* AlGa$_2$N$_2$P (No. 156), +2% (11$\bar{2}$0) biaxial strain: PBEsol dimensionless electron–phonon coupling λ$_{el}$-ph 0.256, 300 K electron mean free path 17.41 nm
* CsBaN3O6 (R3): r2SCAN+D4 (remark: without LO-TO splitting) highest phonon wavenumber at q = 0 (without LO–TO splitting) 1370 cm⁻¹
* ScLuO$_2$S (No. 99), constrained to the LaScO$_2$S lattice: HSE06 calculated E$_{gap}$ 3.97 eV
* AgOsY$_2$C (No. 123): MACE-MPA-0 (machine-learned potential) incompressibility 114 GPa
* Ca4TeSe3 (R-3m): PET-MAD-S 1.6+D3(BJ) (machine-learned potential) C$_{44}$ 41.35 GPa, Poisson's ratio (Hill) 0.226, speed of sound (longitudinal, polycrystalline) 4.824 km/s, speed of sound (shear waves, polycrystal) 2.872 km/s, θ$_D$ from the mean sound velocity 315.0 K
* Al$_5$Ga$_3$N$_8$ (No. 156): r2SCAN softest optical mode frequency at q = 0 (negative if unstable) 75.37 cm⁻¹, mean κ$_{lat}$ (T = 300 K) 142.1 W m⁻¹ K⁻¹, phonon thermal conductivity perpendicular to the c-axis at 300 K 176.5 W m⁻¹ K⁻¹, lattice thermal conductivity in the c direction at 300 K 73.36 W m⁻¹ K⁻¹, directionally averaged lattice thermal conductivity at 300 K without isotope scattering 149.9 W m⁻¹ K⁻¹
* AlV (No. 65): PET-OMAD-S (machine-learned potential) (remark: doubtful: it relaxed to a cell whose proportions differ from the given one's by over 8%) incompressibility 145 GPa
* CdZn3O4 (R3m), -2.4% biaxial strain in the (11-20) plane, other dimensions held: SevenNet-l3i5 (machine-learned potential) softest optical mode frequency at q = 0 (negative if unstable) 35.84 cm⁻¹
* PtPdZn (I4mm): PBEsol θ$_D$ from the mean sound velocity 296.7 K
* manganese telluride (No. 36), uniaxial strain ∥ [100]: +1.6%: LDA net magnetic moment μ 0.00 μ_B/atom
* AlGa$_3$AsP$_3$ (No. 6): HSE06 cell volume per atom 21.0 Å3/atom
* MgHfAu2 (Fm-3m): r2SCAN C$_{44}$ 57.97 GPa, Poisson's ratio (Hill) 0.368, speed of sound (longitudinal, polycrystalline) 3.729 km/s, speed of sound (shear waves, polycrystal) 1.704 km/s, θ$_D$ from the mean sound velocity 217.1 K
* LaScNi2Al4 (Amm2): r2SCAN E$_{form}$ -0.59 eV/atom
* ZrMoV4 (F-43m): PBEsol electron-phonon resistivity at 300 K 110.2 micro-ohm cm
* monoclinic ZrO2 (P21/c), -3.6% uniaxial strain along [010]: PBEsol cell volume per atom 11.5 Å3/atom; vs measured: unstrained ZrO2 (P21/c): volume 11.88 Å³/atom (diffraction)
* CuSiSbS (No. 160): PBEsol incompressibility 71 GPa
* Sn$_2$Ti$_5$Zr (No. 139): HSE06 speed of sound (shear waves, polycrystal) 3.000 km/s, θ$_D$ from the mean sound velocity 376.4 K
* ZnCuCl$_3$ (No. 36): PET-MAD-S 1.6+D3(BJ) (machine-learned potential) E$_{form}$ -1.03 eV/atom
* Sn$_2$NiBa (No. 166), constrained to the BaPdSn$_2$ lattice: PBEsol (ρλ)_ab 18.44 10⁻¹⁶ Ω m², c-axis resistivity–mean free path product 37.65 10⁻¹⁶ Ω m²
* Fe$_5$Hf (No. 216), +3.6% [110] uniaxial strain, lateral dimensions fixed: PBEsol (remark: without LO-TO splitting) highest phonon wavenumber at q = 0 (without LO–TO splitting) 399 cm⁻¹
* ZrVCN (No. 109): PBEsol DOS near E$_F$ (about ±0.2 eV) 0.594 states/eV per atom, G$_{Hill}$ 151.6 GPa, VRH Young's modulus 382.0 GPa, C$_{11}$ 563.5 GPa, C$_{12}$ 123.6 GPa, C$_{13}$ 123.3 GPa
* LaOsSi3 (Fmm2): PBEsol DOS near E$_F$ (about ±0.4 eV) 0.361 states/eV per atom, Γ-point frequency of the computational cell's topmost phonon branch 431.4 cm⁻¹
* YSeI (No. 59), -2% (001) biaxial strain: r2SCAN+D3(BJ) softest optical mode frequency at q = 0 (negative if unstable) 41.15 cm⁻¹
* Y2Cu2GeSn (P-6m2): SevenNet-l3i5 (machine-learned potential) softest optical mode frequency at q = 0 (negative if unstable) -69.89 cm⁻¹